Computed values

Q: What does the study of adsorption in HSE06+D4 (starting from r²SCAN's structures) give for the (0001) surface of CaNiPd3O8 (R-3m)?
A: The energy change on hydrogen adsorption using the HSE06 hybrid functional with Grimme's D4 dispersion is -1.07 eV.

Q: What does r²SCAN+U give for inverse trirutile Mn₂TeO₆ (P4₂/mnm, No. 136)?
A: The ρ_calc is 5.61 g/cm³ and the energy relative to the most stable decomposition products is -40 meV per atom.
As measured, it has a density of 5.69 g/cm³ (trirutile, powder, 293 K, pycnometry).

Q: What does HSE06, of the electrons alone, at long wavelengths give for InGa₃O₆ (P1̄, No. 2)?
A: The real part of the refractive index is 1.905 and the birefringence is 0.054.

Task: estimate the HSE06 with spin-orbit coupling where it matters, over all directions result for Ga8O5(BO4)(BO3)3 (Cm).
Answer: electron effective mass m* 0.44 mₑ

Task: estimate the rev-vdW-DF2 result for AcAlO3 (Pm-3m).
Answer: V/N 11.6 Å³ per atom

Q: What does hybrid DFT (HSE06) give for AgCuZnSiTe₄ (I4̄, No. 82)?
A: The calculated direct gap Eg^dir is 0.99 eV and the calculated SOC-corrected band gap is 0.75 eV.

Task: estimate the r²SCAN+rVV10 result for Zr3Pd4 (R-3).
Answer: magnetic moment 0.00 Bohr magnetons per atom

Task: estimate the DFT-PBEsol result for interstitial O in NiZnSb (F-43m).
Answer: binding energy of a single interstitial O atom 0.23 eV, relaxation volume of one O interstitial 12.8 Å3 and M_tot(host cell + one O atom) − M_tot(host cell) 0.00 μ_B

Q: What does r²SCAN+rVV10 give for the (0001) surface plane of InSiTe₃ (R3̄, No. 148)?
A: The semilocal ionisation potential IP = E_vac − EV is 5.32 eV and the electron affinity χ from a semilocal functional is 4.46 eV.

Task: estimate the DFT (r2SCAN) result for the (103) surface plane of chalcopyrite MgSiAs₂.
Answer: surface energy per unit area 0.86 J m⁻²

Task: estimate the hybrid DFT (HSE06) result for AgNbO₃ (C2/m, No. 12).
Answer: calculated direct gap Eg^dir 3.13 eV
Experimentally, AgNbO3 (Pbcm) has a band gap of 2.8 eV (polycrystal, UV-vis absorption).

Q: What does DFT (r2SCAN) give for BaYb₂O₄ (Pnma, No. 62)?
A: The degree of elongation of the equilibrium particle shape is 1.09, the degree of flatness of the equilibrium particle shape is 1.02, the percentage area of the main crystallographic form in the equilibrium habit is 20 %, the area-averaged γ of the equilibrium crystal shape (ECS) is 1.07 J m⁻², the formation energy at a particle size of 5 nm is -3.166 eV atom⁻¹ and the degree of sphericity of the equilibrium crystal habit is 0.94.

Q: What does r²SCAN+rVV10 give for Ga₃Se₄ (R3̄m, No. 166)?
A: The G-modulus is 22 GPa and the E is 57 GPa.

Task: estimate the DFT (r2SCAN) result for a S interstitial defect in SrNb₈O₁₄ (Pbam, No. 55) (remark: with the framework broken).
Answer: binding energy of a single interstitial S atom -1.89 eV

Q: What does DFT-PBEsol give for YCuOSe (P4/nmm, No. 129)?
A: The G-modulus is 42 GPa and the E is 108 GPa.

Task: estimate the DFT (r2SCAN) result for BaPd5 (P6/mmm).
Answer: bulk modulus K 111 GPa

Task: estimate the r²SCANh result for Cd₂Zn₂Te₃Se (C2, No. 5).
Answer: calculated direct gap Eg^dir 1.83 eV, ρ_calc 5.66 g/cm³ and energy relative to the most stable decomposition products 27 meV per atom

Q: What does the study of a defect (r²SCAN+rVV10, against HSE06's band edges) give for a Se interstitial defect in MgIn₂SnAs₄ (I4̄2m, No. 121)?
A: The defect formation enthalpy at mid-gap EF under the growth conditions most favourable to the defect is 2.78 eV and the interstitial E_f at EF = Eg/2 (elemental chemical potential) is 1.23 eV.

Q: What does a search for surface states (r²SCAN) give for cubic BaSnO3 (Pm-3m)?
A: The calculated in-gap extent of unoccupied surface states below the bulk CBM is 0.71 eV, the calculated extent of occupied surface states into the band gap is 0.30 eV and the calculated energy range of the band gap covered by surface states is 1.01 eV.

Q: What does RPBE give for the (110) surface plane of CoNi₂ (Immm, No. 71) (remark: on (110), next to Co and Ni)?
A: The RPBE dissociative adsorption energy of NH₃ (adjacent fragments) is -0.25 eV.

Q: What does DFT (r2SCAN) give for a dilute Au solute in beta-ZrSi (Cmcm)?
A: The E_sol(Au_Si) is -0.44 eV, the E_sol(Au_Si) at the solubility limit is 0.16 eV, the volume change per Au atom substituting for Si is 8.2 Å3 and the Eb(Au_Si–vacancy) is -0.33 eV.

Q: What does r²SCAN+rVV10 give for the (111̄) surface plane of LiYb₂Cl₅ (C2/c, No. 15)?
A: The E_vac − E_VBM is 2.94 eV.

Q: What does DFT (r2SCAN) give for Ta₃NbC₄ (Cmmm, No. 65) (remark: 100% if the elements aren't told apart)?
A: The percentage area of the main crystallographic form in the equilibrium habit is 66 %.

Q: What does DFT (r2SCAN) give for Ba₁₂V₄O₁₉ (C2/m, No. 12) (remark: the magnetic order is undecided)?
A: The magnetic moment is 0.11 Bohr magnetons per atom.